* In₃Se₂ (space group No. 166): r²SCAN, from the Fermi surface mean plasma frequency 3.61 eV
* Ca2Sn3O8 (space group C2/m): DFT-HSE06 calculated band gap 4.37 eV
* Mn₂CoAl₂B₂ (010) (space group No. 65): DFT-r2SCAN surface energy 1.90 J/m2
* Bi₂HgO₄ (space group No. 12): DFT-HSE06 calculated least direct gap 3.54 eV
* orthorhombic samarium orthoaluminate: DFT-r2SCAN mean linear thermal expansion at 300 K in the full quasi-harmonic approximation by r2SCAN 6.9 10⁻⁶/K, share of the positive part of the expansion at 300 K that modes with a negative Grüneisen parameter cancel, by r2SCAN 0.00 %
* GeV₃O₉ (space group No. 130): r²SCAN+U largest atomic moment 0.67 μB, magnetisation 0.00 T, lead of parallel spins over the best other order -2 meV per magnetic atom
* calcium pyroniobate (space group No. 227): HSE06, of the electrons alone, at long wavelengths birefringence 0.000, refractive index 2.152 [expt.: Ca2Nb2O7 (P21): refractive index = 1.97 (single crystal, least principal value)]
* Ta₄Ni₂C (space group No. 227): DFT-r2SCAN formation energy -0.47 eV/atom
* GdGa (space group No. 63): DFT-r2SCAN magnetic moment 3.83 μB/atom
* Sc₂Ga₂S (space group No. 166): DFT-r2SCAN width of the hyperbolic range of photon energy 0.00 eV, chroma C* 9, lightness L* 78, redness a* -2, yellowness b* 9, least plasma energy over polarisations 3.90 eV
* Mg₂Hg (space group No. 62): DFT-PBEsol shear modulus 18 GPa, Young's modulus 49 GPa
* silver metagermanate (space group No. 19): DFT-HSE06 formation energy -0.89 eV/atom
* Cu2ZnGeTe2S2 (space group Pmn21): DFT-r2SCAN density 5.36 g/cm³, energy above competing phases 54 meV/atom, cohesive energy 3.31 eV/atom
* Pd3Te2 (space group Cmcm): Ziman's formula (on r²SCAN's electron-phonon coupling, with PBEsol's spin-orbit correction) rise of the phonon-limited resistivity with temperature at 300 K in r2SCAN, with any correction for spin-orbit coupling 0.342 % per K
* Ce₆WO₁₂ (space group No. 148): DFT-r2SCAN (remark: the magnetic order is undecided) largest atomic moment 0.82 μB, magnetisation 0.24 T, lead of parallel spins over the best other order 3 meV per magnetic atom
* manganese metal (space group No. 229): DFT-r2SCAN volume 14.9 Å³/atom [expt.: Mn (I-43m): volume = 12.20 Å³/atom (diffraction)]